DFT results

formula; symmetry; case; theory; remark; result; lab value
LiCdSb; F-43m; -; r2SCAN+rVV10; -; formation energy -0.38 eV/atom; -
CePdSb; P63mc; -; DFT-r2SCAN; -; net magnetic moment 0.34 μB/atom; CePdSb (phase not stated): saturation moment per atom 0.4 μB
PbMnTeO₆; P312; -; a Pourbaix diagram (r2SCAN+U, with tabulated energies of ions and oxides); -; "largest share of its atoms other than O and H that dissolve or leave as gas at pH 0 from 1.23 to 1.8 V 67 %; volume of the solids with oxygen that it turns into where it is least stable at pH 0 from 1.23 to 1.8 V, over its own 0.3"; -
KCo₂In₉; P6/mmm; -; DFT-r2SCAN; -; formation energy -0.11 eV/atom; -
Ag₂MnTeO₆; P2₁/c; -; DFT-PBE; -; "largest atomic moment 2.58 μB; magnetisation 0.00 T; lead of parallel spins over the best other order -7.4 meV per magnetic atom"; -
CsAgB₂Se₄; Ima2; -; r2SCAN+rVV10; -; volume 28.6 Å³/atom; -
La3Cu3Sb4; I-43d; gap: HSE06, wavelength: 589, thickness: 500; r2SCAN with independent particles and HSE06's gap, where absorption reaches 1 per μm; by direct transitions alone, 0.18 eV above the indirect gap; photon energy at which absorption reaches 1 per μm 0.71 eV; -
Co8H; P-3m1; -; DFT-r2SCAN; -; net magnetic moment 1.60 μB/atom; -